First-principles data

ZrIr5P in P4/mmm; r2SCAN; calculated VBM–CBM gap: 0.00 eV
Li₂Hg₂PSb in R3m, -1% uniaxial strain along [1-100]; PBEsol; electronic density of states near the Fermi level (within about 0.2 eV): 0.098 states/eV per atom; strain energy: 0.358 meV atom⁻¹; uniaxial tensile stress (negative in compression): -0.533 GPa
CoNiGa₂ in P4/mmm; LDA; enthalpy of formation: -0.35 eV atom⁻¹
Li2CdSnTe2Se2 in Fmm2; r2SCAN; V/N: 29.4 Å³/atom
NaCuS in P6₃/mmc; HSE06; V/N: 18.0 Å³/atom
MgZrIrAl in F4̄3m; LDA; electron band mass: 1.20 mₑ
RbLiSe in P4/nmm; LDA; elastic stiffness constant C33: 42.31 GPa; elastic stiffness constant C44: 8.22 GPa; Poisson's ratio (Voigt–Reuss–Hill average): 0.278; speed of sound (longitudinal, polycrystalline): 3.455 km/s; transverse wave speed c_T in a polycrystalline solid: 1.916 km/s; Debye temperature Θ_D from the average sound velocity: 218.6 K
LaNbO₄ in I4₁/a, +0.8% biaxial strain in the (001) plane; HSE06; V/N: 14.2 Å³/atom; vs experiment: unstrained LaNbO4 (C2/c): volume 13.85 Å³/atom (diffraction)
Be2Si2P3Bi in C2; PBEsol (remark: without LO-TO splitting); maximum zone-center phonon frequency (no LO-TO splitting): 589 cm^-1
Ba₂LaRuO₆ in R3̄, -1% uniaxial strain along [11-20]; PET-OMat-S (machine-learned potential) (remark: not the ground state); strain energy: -0.057 meV atom⁻¹; uniaxial tensile stress (negative in compression): -0.234 GPa
Co2NiAl in P4/mmm; HSE06; electronic density of states near the Fermi level (within about 0.2 eV): 0.267 states/eV per atom; near-E_F spin polarization: 2.36 %; maximum site-projected spin moment: 1.990 Bohr magnetons
Zn₄S₂SeTe in P3m1; PET-OMat-S+D3(BJ) (machine-learned potential) (remark: without LO-TO splitting); maximum zone-center phonon frequency (no LO-TO splitting): 328 cm^-1